Simulation summary

We ran PBE on indium chromium oxide (InCrO3) (Pna21) (ε_biax = +0.8% in the (100) plane) and found that its effective mass of electrons is 0.35 mₑ.

We ran PET-MAD-S 1.6 (machine-learned potential) on tungsten molybdenum sulfide (WMoS6) (P4/mmm) and found that its softest optical mode frequency at q = 0 (negative if unstable) is -49.17 cm^-1.

We ran PBEsol on a two-dimensional structure of copper tungsten sulfide (Cu2WS4) and found that its lattice parameter a is 5.378 Å, its average nearest-neighbour interatomic distance is 2.252 Å, its thickness t measured between outermost atomic centres is 2.587 Å, its d_min(Cu–first shell) is 2.301 Å and its maximum first-shell bond length around copper is 2.301 Å.

We ran r2SCAN on a two-dimensional structure of MoSeTe (remark: doubtful) and found that its ionization potential is 4.15 eV.

We ran rVV10 on In4TeSeS2 (P3m1) and found that its calculated Eg is 0.00 eV.

We ran PBEsol on aluminum tantalum oxide (AlTaO4) (Cm) (ordered Cm structure with 50% unlike-atom pairs) and found that its volume is 12.7 A^3/atom. Experimentally, AlTaO4 (C2/m) has a volume of 11.73 Å³/atom (diffraction).

When TiTaSi4 (Pm) is calculated with PET-OMat-S (machine-learned potential), the total energy minus that of the P21/m configuration in which 67% of pairs are unlike is 1.557 meV/atom.

When WMoS4 (P-6m2) (+2% biaxial strain in the (0001) plane, other dimensions held) is calculated with LDA, the calculated min. direct gap is 1.388 eV. In experiments on unstrained WMoS4 (alloy, P63/mmc), the smallest direct gap is 1.85 eV (photoluminescence).